Simulation summary

formula; space group; case; theory; calculated smallest direct gap [eV]; experiment
Mg₃Hg₂ZnTe₆; P3m1, No. 156; -; DFT-PBE; 0.443; -
Mg₂SnSiP₄; I-4, No. 82; -; PBE0; 3.007; -
Pb2ZrTiO6; P4mm; -; GW (G0W0 from PBEsol); 3.667; -
MgZn₅O₆; R3, No. 146; +2% isotropic strain within the (0001) plane; DFT-PBEsol; 1.100; -
BST 50/50 (BaSrTi₂O₆); Pm, No. 6; -; PBE0; 4.872; BaSrTi2O6 (alloy, Pm-3m): smallest direct gap = 3.96 eV (film, optical transmittance)
In₃GaTe₂Se₂; P3m1, No. 156; +0.8% isotropic strain within the (0001) plane; r2SCAN+D3(BJ); 0.404; -
KLiNb₂O₆; R32, No. 155; -; DFT (LDA); 1.921; -
SnF₂Br₂; Cmmm, No. 65; +2.4% isotropic strain within the (010) plane; r2SCAN+D3(BJ); 1.933; -
W₃MoSe₈; Pmm2, No. 25; +1.5% isotropic strain within the (010) plane; PBE+D3(BJ); 1.149; -
LaScAl₂O₆; Imm2, No. 44; P = 4.5 GPa; GW (G0W0 from PBE); 6.039; -
ditantalum pentoxide (Ta₂O₅); Pmm2, No. 25; -; DFT-PBE; 2.643; Ta2O5 (Amm2): band gap = 4.0 eV (powder, diffuse reflectance)
CdZn2Te3; P3m1; +2% uniaxial strain along [1-100]; HSE06@PBE; 1.394; -
BiAlS₃; P2₁/m, No. 11; -; PBE0@PBE; 2.777; -
Mg₅Sn₂O₇; C2/m, No. 12; -; DFT-PBEsol; 1.337; -
yttrium(III) fluoride (YF₃); Pnma, No. 62; +4.5% isotropic strain within the (001) plane; HSE06@PBE; 9.940; -
alpha-GaPO4; P3121; -; WC; 4.696; band gap = 7.1 eV